Calculated properties

We ran r²SCAN+rVV10 on LiClO₄ (space group Pmn2₁, #31) and found that its V/N is 11 A^3/atom. When LiClO4 (Pnma) is measured, the volume is 12.05 Å³/atom (diffraction).

When Cr₂Mn₂Ge₂C (space group I4/mmm, #139) is calculated with r²SCAN+rVV10, the largest atomic magnetic moment is 3.59 μ_B, the net magnetization is 0.00 T, the absolute spin polarisation at the Fermi level is 0.0 % and the ferromagnetic stabilization energy relative to the lowest competing magnetic order is -42 meV per magnetic atom.

We ran r²SCAN+U on K₃FeO₄ (space group I-42m, #121) and found that its D_calc is 2.64 g/cc.

We ran r2SCAN on CsLuCd3Te5 (space group P3m1) and found that its D_calc is 5.79 g/cc, its E_compound − E_competing phases is 27 meV per atom and its cohesive energy (E_coh) is 2.91 eV per atom.

We ran r²SCAN+U on Li₂CoO₃ (space group C2/m, #12) and found that its D_calc is 4.20 g/cc and its E_compound − E_competing phases is -11 meV per atom.

We ran PBEsol+DMFT at 600 K on CrSbO₃ (space group R-3, #148) (double counting: following, kelvin: 600) and found that its relative DMFT spectral weight of the magnetic ions at the poorer gap edge (taken as 0 for no gap or a gap set by a wide band) is 70 % and its mean long-time local moment on chromium in dynamical mean-field theory is 2.9 μ_B.

We ran G0W0 from r²SCAN on ordered Hf₀.₅Zr₀.₅OS (space group P4mm, #99) and found that its minimum direct gap from r²SCAN-based G₀W₀ is 2.01 eV and its energy difference between the lowest direct and fundamental quasiparticle gaps (G₀W₀, r²SCAN starting point) is 0.00 eV.

We ran r²SCAN+U on CaMnBr₄ (space group Fdd2, #43) and found that its net spin moment is 0.0 μ_B/atom.

When TaB3 (space group R-3m) is calculated with r2SCAN, the bulk elastic modulus is 258 GPa.

We ran r²SCAN+U+rVV10 on Co₃CrI₈ (space group Cc, #9) and found that its net spin moment is 0.0 μ_B/atom.

When half-Heusler ZrCoBi is calculated with r2SCAN, the bulk elastic modulus is 131 GPa.

When TlYSn₂S₄ (space group R-3m, #166) is calculated with r2SCAN, the D_calc is 5.23 g/cc, the E_compound − E_competing phases is 71 meV per atom and the cohesive energy (E_coh) is 4.11 eV per atom.

When Na₂PdTe (space group P6₃/mmc, #194) is calculated with PBE, the computed energy gap is 0.0 eV.

We ran r²SCAN+rVV10 on TlScF₄ (space group C2/c, #15) and found that its net spin moment is 0.0 μ_B/atom.

When RbNbBr₈ (space group I-4m2, #119) is calculated with HSEsol, the computed energy gap is 2.5 eV.

When Mg₂MnTiO₆ (space group R3, #146) is calculated with PBE, the largest atomic magnetic moment is 2.39 μ_B, the net magnetization is 0.34 T and the ferromagnetic stabilization energy relative to the lowest competing magnetic order is 0.0 meV per magnetic atom.

We ran r²SCAN+rVV10 on NaSbSe₂ (space group P2/c, #13) and found that its net spin moment is 0.0 μ_B/atom.

When TaCoAs (space group Pnma, #62) is calculated with PBE, the V/N is 14 A^3/atom.

We ran r2SCAN on La₂ReO₅ (space group I4/m, #87) and found that its bulk elastic modulus is 145 GPa.

We ran HSE06 on TlYS₂ (space group R-3m, #166) and found that its computed energy gap is 2.1 eV.

We ran r2SCAN on NaLaTcH₇ (space group P-42₁m, #113) and found that its V/N is 11 A^3/atom.

When Tl₂GaTa₃O₁₀ (space group P1, #1) is calculated with r2SCAN, the computed smallest valence-to-conduction band separation at the same k-point is 3.12 eV.

We ran r2SCAN on Ta₅Ga₃ (space group I4/mcm, #140) and found that its V/N is 17 A^3/atom.

We ran PBE on Mg₂ScO₂(BO₃) (space group P2/m, #10) and found that its net spin moment is 0.0 μ_B/atom.

When Li₂BaCl₄ (space group I-42m, #121) (compare: mixture) is calculated with LDA against the same mixture, the LDA decomposition energy (compound minus competing-phase mixture) is 161 meV per atom.

We ran r²SCAN+D4 on NbI₃Br₂ (space group P-1, #2) and found that its V/N is 37 A^3/atom.

When Ga4SiAs2S (space group I-42m) is calculated with HSE06+D3, the computed smallest valence-to-conduction band separation at the same k-point is 2.01 eV, the D_calc is 4.72 g/cc and the E_compound − E_competing phases is 39 meV per atom.

We ran r2SCAN on Na₂AgYCl₆ (space group R-3, #148) and found that its V/N is 26 A^3/atom.

When HfCu₂P₂ (space group P-3m1, #164) is calculated with HSE06, the net spin moment is 0.0 μ_B/atom.

When Cr₃AlB₄ (space group Pmmm, #47) is calculated with r2SCAN (remark: the magnetic order is undecided), the net spin moment is 0.0 μ_B/atom.

When SrCuSF (space group Cmcm) is calculated with DD-r²SCANH with spin-orbit coupling, the computed energy gap is 2.7 eV. Measurements on SrCuSF (P4/nmm) find a band gap of 3.1 eV.

When Fe₂TeCl₂ (space group I-4m2, #119) is calculated with r²SCAN+U+rVV10, the net spin moment is 0.0 μ_B/atom.